Pt₂S₄Se₂Sn [P3m1] by rev-vdW-DF2 (remark: doubtful: the gap is so narrow that the bands may be inverted) -> directional harmonic mean hole mass ⟨1/mh*⟩⁻¹ 0.847 m_e
As₂Ni₂Yb [I4/mmm] by HSE06 -> atomic volume 16.0 Å^3/atom
CrCuGa₂Ir₂Ti₂ [P-4m2] by r2SCAN -> computed band gap 0.00 eV
Fe₂TaTi₅ [P-4m2] by EAM (force field) (remark: doubtful: the cell is unstable against strain in DFT) -> elastic stiffness constant C44 21.84 GPa, Poisson's ratio (Voigt–Reuss–Hill average) 0.354, polycrystalline longitudinal sound velocity 5.343 km/s, isotropic aggregate VS 2.537 km/s, θD^el 335.1 K
MgHg2ZnSe4 [R3m], on the lattice of MgHg2ZnS4 by r2SCAN -> computed band gap 0.75 eV
mitrofanovite Pt₃Te₄, at 1 GPa by SOGGA -> average DOS within approximately ±0.2 eV of the Fermi level 0.312 states/eV per atom
Se₂Ti [C2/m] by vdW-DF-cx -> computed Eg^dir 0.310 eV; vs experiment: Se2Ti (P-3c1): band gap = 0.09 eV (film, 3 layers, 10 K, ARPES)
Al₃FeZr₂ [R-3m], tetrahedral spin order by LDA -> average DOS within approximately ±0.4 eV of the Fermi level 1.000 states/eV per atom, largest on-site spin moment 1.022 Bohr magnetons
ordered GaP₀.₈₇₅Sb₀.₁₂₅ [I-42m] by M06 -> computed Eg^dir 2.288 eV
BiCsNa₂ [R-3m] by PET-OMat-S (machine-learned potential) (remark: without LO-TO splitting) -> ω_max(Γ) 164 cm-1
CrNi₉Ru₂ [P4/mmm] by r2SCAN -> average DOS within approximately ±0.4 eV of the Fermi level 0.912 states/eV per atom, spin polarization near EF -21.68 %, modulus of rigidity (Hill average) 98.33 GPa, Young's modulus E in the Hill approximation 254.0 GPa, elastic stiffness constant C11 284.9 GPa, elastic stiffness constant C12 157.7 GPa
CoCu₂IrPt₂ [C2/m] by MACE-MPA-0 (machine-learned potential) -> atomic volume 13.7 Å^3/atom
CaPbSnSrTe₄ [P2/m] by HSE06 -> formation energy -1.09 eV per atom
Ga₂S₂Te [I4₁md] by HSE06 -> computed band gap 3.08 eV
CHf₄NSi₂ [P-3m1] by HSE06 -> formation energy -0.99 eV per atom
GaMg₃Sn₄Sr₂ [P-4m2] by PET-MAD-S 1.6 (machine-learned potential) (remark: without LO-TO splitting) -> ω_max(Γ) 292 cm-1
CoFe₅Si₂ [P-4m2] by SOGGA11 -> formation energy -0.25 eV per atom
Pb3GeSn2 [P3m1] by MACE-MPA-0 (machine-learned potential) (remark: without LO-TO splitting) -> ω_max(Γ) 171 cm-1
B2 InRh, (110) biaxial strain, ε∥ = +1%, ε⊥ = 0 by LDA -> average DOS within approximately ±0.2 eV of the Fermi level 0.649 states/eV per atom, mean Fermi speed 3.625 10⁵ m/s
MoNi₃ [P6₃/mmc] by PBEsol -> isotropic aggregate VS 3.228 km/s, θD^el 477.4 K
MoTa₄Ti [F-43m] by PBEsol (remark: without LO-TO splitting) -> ω_max(Γ) 287 cm-1
Au₂Ba₃P₄Zn₂ [P-3m1], at 6 GPa by r2SCAN -> volumetric strain -7.474 %
LaSr₅ [P4/mmm] by PBEsol (remark: without LO-TO splitting) -> ω_max(Γ) 109 cm-1
BiIn [P4/nmm], -1.2% (100) biaxial strain by PBEsol (remark: doubtful) -> average DOS within approximately ±0.2 eV of the Fermi level 0.302 states/eV per atom, mean Fermi speed 6.527 10⁵ m/s, E_strain 1.434 meV atom⁻¹